Computed values

compound; symmetry; case; method; remark; result; observed
monoclinic Ge5HfN8; Pm; S at the N position (site 1 of 8), 1 out of 16; GGA-PBE; -; "lattice constant a 8.295 Å; lattice constant b 3.210 Å; lattice constant c 8.426 Å; mean distance from the doped site to its 3 nearest neighbours 2.272 Å; change in volume per atom 5.511 %"; -
orthorhombic Fe3Co intermetallic; Cmmm; -; GGA-PBE; -; "lattice constant a 2.847 Å; lattice constant b 4.042 Å; lattice constant c 8.073 Å; density 8.095 g/cm³; mean distance to the nearest neighbour 2.460 Å; shortest distance between two atoms 2.456 Å"; -
hexagonal molybdenum phosphide; P-6m2; Se at the P position, -0.8% equibiaxial strain parallel to (0001), Se doping level 25%; GGA-PBE; -; "lattice constant a 3.215 Å; lattice constant c 3.274 Å; mean distance from the doped site to its 6 nearest neighbours 2.506 Å; change in volume per atom 2.038 %"; -
orthorhombic SiGe; Pmc21; -; GGA-PBE; -; "lattice constant a 3.960 Å; lattice constant b 5.591 Å; lattice constant c 11.89 Å"; -
ThSb2; Cmme; Sn substituting for Sb (5-fold site), under +1.5% of biaxial strain in the (110) plane, 1 in 16; GGA-PBEsol; -; "lattice constant a 6.139 Å; lattice constant b 6.267 Å; lattice constant c 9.134 Å; mean distance from the doped site to its 5 nearest neighbours 3.250 Å; change in volume per atom 0.060 %"; -
orthorhombic SnGeO4; Cmmm; -; GGA-PBE; -; "lattice constant a 6.528 Å; lattice constant b 6.645 Å; lattice constant c 3.086 Å"; -
monoclinic Pt2SSe2Te; Pm; Sb at the Te position, 1 out of 4; PBE+D3(BJ); -; "lattice constant a 4.909 Å; lattice constant b 3.790 Å; lattice constant c 6.560 Å; mean distance from the doped site to its 3 nearest neighbours 2.666 Å; change in volume per atom -0.410 %"; -
chalcopyrite AgGaS2; I-42d; -; GGA-PBEsol; -; "lattice constant a 5.650 Å; lattice constant c 10.49 Å; density 4.796 g/cm³; mean distance to the nearest neighbour 2.340 Å; mean distance from S to its 4 nearest neighbours 2.394 Å"; a = 5.757 Å, density 4.58 g/cm³
monoclinic HfTiIr2Si4 (hafnium titanium iridium silicide); Pm; Pt at the Ir position (site 1 of 2), 1 out of 8; GGA-PBEsol; -; "lattice constant a 4.682 Å; lattice constant b 3.867 Å; lattice constant c 6.439 Å; mean distance from the doped site to its 7 nearest neighbours 2.669 Å; change in volume per atom 0.472 %"; -
trigonal CdZn3O4 (cadmium zinc oxide); P3m1; Ga at the Zn position (site 3 of 3), +0.75% equibiaxial strain parallel to (0001), Ga doping level 16.7%; GGA-PBEsol; -; "lattice constant a 3.318 Å; lattice constant c 10.95 Å; mean distance from the doped site to its 4 nearest neighbours 1.949 Å; change in volume per atom 0.974 %"; -
trigonal HfSSe; P-3m1; Zr at the Hf position (next to 6 S), 1 out of 8; r²SCAN+D3(BJ); -; "lattice constant a 3.692 Å; lattice constant c 12.05 Å; mean distance from the doped site to its 6 nearest neighbours 2.573 Å; change in volume per atom 0.261 %"; -
TiWS4; Cm; -; r²SCAN+D3(BJ); -; "lattice constant a 5.616 Å; lattice constant b 3.241 Å; lattice constant c 12.24 Å; density 5.428 g/cm³; mean distance to the nearest neighbour 2.413 Å; mean distance from W to its 6 nearest neighbours 2.420 Å"; -
tetragonal B2PN; P-4m2; Se at the P position, 1 out of 8; r²SCAN; -; "lattice constant a 2.929 Å; lattice constant c 4.116 Å; mean distance from the doped site to its 4 nearest neighbours 1.999 Å; change in volume per atom 1.388 %"; -
NbMoSe4; P-6m2; V substituting for Mo, 1 in 4; r²SCAN+D3(BJ); doubtful: the cells may differ in a second way, such as a distortion that only some of them made, so their differences needn't come from the stated change; "lattice constant a 3.389 Å; lattice constant c 12.84 Å; change in volume per atom 0.051 %"; -
Ge3SiO8; Cmmm; Al substituting for Ge (site 1 of 2), 1 in 6; GGA-PBE; -; "lattice constant a 6.220 Å; lattice constant b 6.281 Å; lattice constant c 5.714 Å; mean distance from the doped site to its 6 nearest neighbours 1.910 Å; change in volume per atom -0.408 %"; -
orthorhombic MgZn2O3 (magnesium zinc oxide); Imm2; Mn at the Zn position, doped with 10% manganese; r²SCAN; -; "lattice constant a 3.241 Å; lattice constant b 9.695 Å; lattice constant c 4.552 Å; mean distance from the doped site to its 4 nearest neighbours 2.039 Å; change in volume per atom 0.725 %"; -
trigonal InAlSb2 (indium aluminum antimonide); P3m1; -; r²SCAN; -; "lattice constant a 4.487 Å; lattice constant c 7.402 Å"; -
cubic cesium platinum iodide; Fm-3m; Ga at the Pt position, 1 out of 4; r²SCAN; -; "lattice constant a 11.55 Å; mean distance from the doped site to its 6 nearest neighbours 2.809 Å; change in volume per atom -0.536 %"; -
trigonal lutetium oxide; P-3m1; -; GGA-PBEsol; -; "lattice constant a 3.528 Å; lattice constant c 5.645 Å; density 10.86 g/cm³; mean distance to the nearest neighbour 2.192 Å; shortest distance between two atoms 2.121 Å"; Lu2O3 (Ia-3): density 9.41 g/cm³
Zr2PdZn intermetallic; -; film, in (110) orientation,, ≈10-Å-thick layer; GGA-PBEsol; -; "lattice constant a 4.754 Å; lattice constant b 6.341 Å; mean distance to the nearest neighbour 2.806 Å; height between the outermost atoms 7.705 Å"; -
rhombohedral Sn3SeS5; R3; -; PBE+D3(BJ); -; "lattice constant a 6.393 Å; lattice constant c 17.51 Å; density 4.785 g/cm³; mean distance to the nearest neighbour 2.592 Å; mean spacing of the layers 5.837 Å"; -
rhombohedral MgZnTe2 (magnesium zinc telluride); R3m; Al at the Zn position (site 1 of 2), 1 out of 8; r²SCAN; -; "lattice constant a 4.476 Å; lattice constant c 43.58 Å; mean distance from the doped site to its 4 nearest neighbours 2.718 Å; change in volume per atom 1.281 %"; -
orthorhombic TaNbO5 (tantalum niobium oxide); Pmc21; -; GGA-PBE; -; "lattice constant a 3.600 Å; lattice constant b 5.758 Å; lattice constant c 12.04 Å"; -
thortveitite-type scandium disilicate; -; Hf at the Sc position, 1 out of 6; GGA-PBE; -; "lattice constant a 6.587 Å; lattice constant b 8.614 Å; lattice constant c 4.753 Å; mean distance from the doped site to its 6 nearest neighbours 2.102 Å; change in volume per atom 1.196 %"; -
H2Cd2O2BrCl; P3m1; -; GGA-PBEsol; -; "lattice constant a 3.697 Å; lattice constant c 10.40 Å; density 5.049 g/cm³; mean distance to the nearest neighbour 1.739 Å; shortest distance between two atoms 0.982 Å"; -
rhombohedral antimony trisulfide; R-3m; Se at the S position (3-fold site), 1 out of 21; PBE+D3(BJ); -; "lattice constant a 3.886 Å; lattice constant c 27.26 Å; mean distance from the doped site to its 3 nearest neighbours 2.786 Å; change in volume per atom 0.587 %"; -
brownmillerite Sr2In2O5; -; P at the O position (site 3 of 3), doped with 5% phosphorus; GGA-PBEsol; -; "lattice constant a 15.42 Å; lattice constant b 6.308 Å; lattice constant c 5.850 Å; mean distance from the doped site to its 2 nearest neighbours 2.488 Å; change in volume per atom 2.886 %"; -
WN2; P-6m2; -; GGA-PBEsol; -; "lattice constant a 2.896 Å; lattice constant c 3.889 Å; density 12.45 g/cm³; mean distance to the nearest neighbour 1.634 Å; mean distance from N to its nearest neighbour 1.410 Å"; WN2 (phase not stated): density 7.7 g/cm³ (298 K)
ZnCl2; Pna21; -; r²SCAN; -; "lattice constant a 6.417 Å; lattice constant b 7.696 Å; lattice constant c 6.133 Å; density 2.988 g/cm³; mean distance to the nearest neighbour 2.273 Å; mean distance from Zn to its 4 nearest neighbours 2.275 Å"; a = 6.443, b = 7.693, c = 6.125 Å (X-ray diffraction, on the paper's own axes), density 2.98 g/cm³ (δ, calculated from lattice parameters)
monoclinic zinc metastannate; C2/m; Bi at the Zn position, 1 out of 6; GGA-PBE; -; "lattice constant a 12.02 Å; lattice constant b 3.275 Å; lattice constant c 8.043 Å; mean distance from the doped site to its 4 nearest neighbours 2.276 Å; change in volume per atom 2.064 %"; -
thorium silicate; -; film, in (110) orientation,, ≈13-Å-thick layer; GGA-PBEsol; -; "lattice constant a 6.302 Å; lattice constant b 10.08 Å; mean distance to the nearest neighbour 1.758 Å; height between the outermost atoms 11.90 Å"; -
trigonal MgZn3O4 (magnesium zinc oxide); P3m1; Sn at the Zn position (site 1 of 6), doped with 4.17% tin; GGA-PBEsol; -; "lattice constant a 3.260 Å; lattice constant c 20.92 Å; mean distance from the doped site to its 4 nearest neighbours 2.175 Å; change in volume per atom 1.454 %"; -